Crystal	Space group	System	Method	Remark	Result	experiment
GaBAl3O8	Cm	-	DFT-r2SCAN	-	mean bond length between the B site and its 4 nearest neighbours 1.740 Å	-
CsIBr6	C2/m	-	TM	-	volume 39 Å^3/atom	-
Y2Mo2C3	C2/m	-	BEEF-vdW	-	volume 15 Å^3/atom	-
rhombohedral FeCuO3	R-3, rhombohedral	-	DFT-HSE06	doubtful	calculated lowest direct band-gap energy E_dir 0.569 eV; maximum local spin moment 3.701 μB	-
Cr6SnSi	P-3	-	TPSS	doubtful: it includes the strain energy of another functional's geometry	formation enthalpy 0.0 eV/atom	-
ferroelectric LiTaO3	R3c	+2% uniaxial strain along [1-100]	DFT-r2SCAN	-	volume 11 Å^3/atom	unstrained LiTaO3 (R3c): volume = 10.56 Å³/atom (diffraction)
cubic VAu3	Pm-3m, cubic	-	DFT-HSE06	-	volume 17 Å^3/atom	-
tetragonal tungsten bronze K0.6Li0.4NbO3	P4/mbm, tetragonal	+3% equibiaxial strain in (110)	DFT-r2SCAN	-	volume 13 Å^3/atom	-